Computed values

TaTi2C (space group Cmmm, #65) was studied in PBEsol, where its lattice parameter along the a axis equals 4.420 Å, its lattice parameter b equals 8.534 Å, its c lattice constant equals 2.977 Å, its calculated density equals 8.537 g/cc and its average distance from each atom to its closest neighbor equals 2.098 Å.
Sr2RuFeO6 (space group C2/m) (-0.5% uniaxial strain along [100]) was studied in HSE06 (remark: doubtful: a label or description may not fit the structure that was computed), where its lattice parameter along the a axis equals 9.593 Å.
ordered CdS0.2Se0.2Te0.6 (space group Cm, #8) (+4.5% biaxial strain in the (001) plane) was studied in HSE06, where its lattice parameter along the a axis equals 24.43 Å, its lattice parameter b equals 4.685 Å, its c lattice constant equals 5.912 Å, its calculated density equals 5.375 g/cc, its average distance from each atom to its closest neighbor equals 2.715 Å and its minimum first-shell coordination distance d_min of Cd equals 2.584 Å.
ordered TaSe0.25S2.75 (space group Pm, #6) (+1% biaxial strain in the (010) plane) was studied in r2SCAN+D3(BJ), where its lattice parameter along the a axis equals 9.563 Å, its lattice parameter b equals 3.386 Å, its c lattice constant equals 9.920 Å, its calculated density equals 6.245 g/cc, its average distance from each atom to its closest neighbor equals 2.475 Å and its minimum first-shell coordination distance d_min of Se equals 2.476 Å.
ruthenium tetroxide (space group C2/c, #15) (-1% biaxial strain in the (001) plane) was studied in HSE06+D3, where its lattice parameter along the a axis equals 9.309 Å, its lattice parameter b equals 4.472 Å, its c lattice constant equals 8.654 Å, its calculated density equals 3.397 g/cc, its average distance from each atom to its closest neighbor equals 1.670 Å and its minimum first-shell coordination distance d_min of O equals 1.670 Å. In the lab, unstrained RuO4 (monoclinic, C2/c) shows a density of 3.29 g/cm³ (relative density).
ordered Si0.5Sn0.5 (space group I-4, #82) (+0.8% biaxial strain in the (001) plane) was studied in HSE06, where its lattice parameter along the a axis equals 9.522 Å, its c lattice constant equals 5.947 Å, its calculated density equals 4.521 g/cc, its average distance from each atom to its closest neighbor equals 2.519 Å, its minimum first-shell coordination distance d_min of Sn equals 2.607 Å and its maximum first-shell bond length around tin equals 2.789 Å.
CuInTe2 (space group Pmn21) (+3% biaxial strain in the (001) plane) was studied in r2SCAN, where its lattice parameter along the a axis equals 4.558 Å, its lattice parameter b equals 9.138 Å, its c lattice constant equals 5.978 Å, its calculated density equals 5.783 g/cc, its average distance from each atom to its closest neighbor equals 2.659 Å and its minimum first-shell coordination distance d_min of Cu equals 2.594 Å. Measurements on unstrained CuInTe2 (chalcopyrite, I-42d) find a density of 6.1 g/cm³.
Within r2SCAN, yttrium orthoferrite (space group R-3c, #167) is found to have a lattice parameter along the a axis of 5.504 Å, a c lattice constant of 13.00 Å, a calculated density of 5.631 g/cc, an average distance from each atom to its closest neighbor of 2.040 Å and a minimum pair distance r_min around Fe sites of 2.000 Å. As measured, YFeO3 (perovskite, Pnma) has a density of 5.667 g/cm³ (from unit-cell volume).
PtPd2Ni4 (space group R3m, #160) (no spin) was studied in PBEsol, where its lattice parameter along the a axis equals 2.640 Å, its c lattice constant equals 43.25 Å, its calculated density equals 12.26 g/cc and its average distance from each atom to its closest neighbor equals 2.532 Å.
Fr2PdF5 (space group P4/mmm, #123) (-0.5% biaxial strain in the (001) plane) was studied in r2SCAN, where its lattice parameter along the a axis equals 6.513 Å, its c lattice constant equals 4.334 Å, its calculated density equals 5.848 g/cc, its average distance from each atom to its closest neighbor equals 2.295 Å, its minimum first-shell coordination distance d_min of Pd equals 1.966 Å and its maximum first-shell bond length around palladium equals 2.167 Å.
niobium pentoxide (space group C2/m, #12) was studied in HSE06, where its lattice parameter along the a axis equals 8.448 Å, its lattice parameter b equals 6.668 Å, its c lattice constant equals 5.716 Å, its average distance from each atom to its closest neighbor equals 1.843 Å and its lattice parameter β (conventional cell) equals 129.9 deg.
Cu2SnTe3 (space group Cmc21, #36) (+2% biaxial strain in the (001) plane) was studied in r2SCAN, where its lattice parameter along the a axis equals 13.20 Å, its lattice parameter b equals 7.605 Å, its c lattice constant equals 7.067 Å, its calculated density equals 5.884 g/cc, its average distance from each atom to its closest neighbor equals 2.631 Å and its minimum first-shell coordination distance d_min of Te equals 2.593 Å. Experiment gives unstrained Cu2SnTe3 (tetragonal) a density of 6.27 g/cm³ (calculated from X-ray cell).
ordered K0.5Na0.5TaO3 (space group Amm2, #38) (at 5 GPa) was studied in PBEsol, where its lattice parameter along the a axis equals 7.876 Å, its lattice parameter b equals 5.571 Å, its c lattice constant equals 5.571 Å, its calculated density equals 7.064 g/cc, its average distance from each atom to its closest neighbor equals 2.126 Å and its minimum first-shell coordination distance d_min of O equals 1.953 Å.
wurtzite-derived Zn2PN3 was studied in HSE06, where its lattice parameter along the a axis equals 9.361 Å, its lattice parameter b equals 5.464 Å, its c lattice constant equals 4.921 Å, its calculated density equals 5.377 g/cc, its average distance from each atom to its closest neighbor equals 1.755 Å and its minimum first-shell coordination distance d_min of N equals 1.607 Å. Experiment gives it a = 9.378, b = 5.477, c = 4.924 Å (powder X-ray diffraction, on the paper's own axes).
Within r2SCAN, Mg3CdSnO6 (space group R3m, #160) is found to have a lattice parameter along the a axis of 3.450 Å, a c lattice constant of 42.58 Å, a calculated density of 4.539 g/cc and an average distance from each atom to its closest neighbor of 1.976 Å.
Within r2SCAN, Cr2TaWN4 (space group P3m1) is found to have a lattice parameter along the a axis of 3.152 Å, a c lattice constant of 10.46 Å, a calculated density of 9.685 g/cc and an average distance from each atom to its closest neighbor of 1.916 Å.
Within r2SCAN, Cu3IrIn8 (space group Pm-3m, #221) (at 3 GPa) is found to have a lattice parameter along the a axis of 6.242 Å, a calculated density of 8.885 g/cc, an average distance from each atom to its closest neighbor of 2.701 Å, a minimum first-shell coordination distance d_min of Cu of 2.699 Å, a maximum first-shell bond length around copper of 2.699 Å and a volume change of -3.416 %.
Within r2SCAN, Fe2Co3Pt2Ni (space group Pmm2, #25) is found to have a lattice parameter along the a axis of 2.847 Å, a lattice parameter b of 5.654 Å, a c lattice constant of 6.129 Å, a calculated density of 12.41 g/cc and an average distance from each atom to its closest neighbor of 2.473 Å.
Within r2SCAN, L10 AuCu (space group P4/mmm) is found to have a lattice parameter along the a axis of 2.858 Å, a c lattice constant of 3.557 Å, a calculated density of 14.89 g/cc, an average distance from each atom to its closest neighbor of 2.692 Å, a minimum first-shell coordination distance d_min of Au of 2.692 Å and a maximum first-shell bond length around gold of 2.858 Å. In the lab, AuCu (P4/mmm) shows a = 2.8, c = 3.67 Å (diffraction). In the lab, AuCu (tetra-auricupride, P4/mmm) shows a density of 15.03 g/cm³.
Hf3Zr3GaBi2 (space group P-62m) (+3% biaxial strain in the (11-20) plane) was studied in r2SCAN, where its lattice parameter along the a axis equals 7.755 Å, its c lattice constant equals 4.107 Å, its calculated density equals 10.34 g/cc, its average distance from each atom to its closest neighbor equals 2.867 Å, its minimum first-shell coordination distance d_min of Hf equals 2.711 Å and its maximum first-shell bond length around hafnium equals 3.602 Å.
Sb2Se2Te (space group R-3m, #166) (-2% uniaxial strain along [11-20]) was studied in HSE06+D3, where its lattice parameter along the a axis equals 4.086 Å, its c lattice constant equals 29.93 Å, its calculated density equals 6.170 g/cc, its average distance from each atom to its closest neighbor equals 2.841 Å, its minimum first-shell coordination distance d_min of Te equals 3.115 Å and its maximum first-shell bond length around tellurium equals 3.124 Å. As measured, unstrained Sb2Se2Te (hexagonal, R-3m) has a = 4.12, c = 29.5 Å (single crystal, approximate, end of single-phase solid solution range).
Within r2SCAN, HfMnC (space group P-62m, #189) (-2.4% biaxial strain in the (0001) plane) is found to have a lattice parameter along the a axis of 5.961 Å, a c lattice constant of 3.123 Å, a calculated density of 12.72 g/cc, an average distance from each atom to its closest neighbor of 2.254 Å, a minimum first-shell coordination distance d_min of Mn of 2.122 Å and a maximum first-shell bond length around manganese of 2.623 Å.
Within HSE06, SrSbVO5 (space group P-1, #2) (-1% biaxial strain in the (100) plane) is found to have a lattice parameter along the a axis of 5.890 Å, a lattice parameter b of 7.019 Å, a c lattice constant of 7.243 Å, a calculated density of 4.419 g/cc, an average distance from each atom to its closest neighbor of 1.874 Å and a minimum first-shell coordination distance d_min of V of 1.656 Å.
TaWIr6 (space group P-6m2, #187) (+1% biaxial strain in the (0001) plane) was studied in r2SCAN, where its lattice parameter along the a axis equals 5.596 Å, its c lattice constant equals 4.398 Å, its calculated density equals 21.14 g/cc, its average distance from each atom to its closest neighbor equals 2.724 Å, its minimum first-shell coordination distance d_min of Ta equals 2.748 Å and its maximum first-shell bond length around tantalum equals 2.798 Å.